DFT results

| compound | symmetry | system | theory | remark | result | experiment |
|---|---|---|---|---|---|---|
| tetragonal Rb4SSe | #123 | (001) plane strained biaxially by +1% | GAM | - | static k value 6.5 | - |
| monoclinic BaSr2CaTe4 | #10 | (100)-plane biaxial strain: +1%, cell clamped out of plane | r2SCAN+SOC | - | strain energy per atom 1.852 meV per atom; avg. in-plane stress (+ = tension) 0.764 GPa | - |
| cubic Rb2ZrBr6 | #225 | - | rev-vdW-DF2 | - | ΔEf -1.97 eV/atom | - |
| triclinic Ba2LaRuO6 | #2 | - | MS-B86bl | not the ground state | mean atomic volume 15.9 Å^3/atom | volume 15.59 Å³/atom (diffraction) |
| trigonal Lu2ZrN3 | #164 | - | PBEsol | - | bulk modulus B 215 GPa | - |
| monoclinic Rb4HCl2Br | #10 | - | PBEsol | - | bulk modulus B 14 GPa | - |
| cubic RbTaF3 | #221 | (001)-plane biaxial strain: -2.25%, cell clamped out of plane | PET-OMAD-S (machine-learned potential) | - | minimum optical phonon frequency ω_min at the Γ point (imaginary modes negative) 89.03 cm^-1 | - |
| triclinic MgHgPb2As3P | #1 | - | HISS | - | mean atomic volume 28.1 Å^3/atom | - |
| tetragonal Zr2TiC3 | #139 | - | LDA | - | ΔEf -0.87 eV/atom | - |
| tetragonal YAg2Ga2 | #139 | - | PET-MAD-S 1.6 (machine-learned potential) | - | minimum optical phonon frequency ω_min at the Γ point (imaginary modes negative) 84.53 cm^-1 | - |
| orthorhombic MnCo | #51 | (001) plane strained biaxially by +0.5% | r²SCAN | - | distance from cobalt to the furthest atom in its first coordination sphere 2.460 Å; perpendicular strain ε⊥ along the (001) normal -0.298 % | - |
| rhombohedral Zn5S2Se2Te | #160 | (10-10) plane strained biaxially by +3% | r²SCAN | - | strain energy per atom 14.75 meV per atom; avg. in-plane stress (+ = tension) 3.393 GPa | - |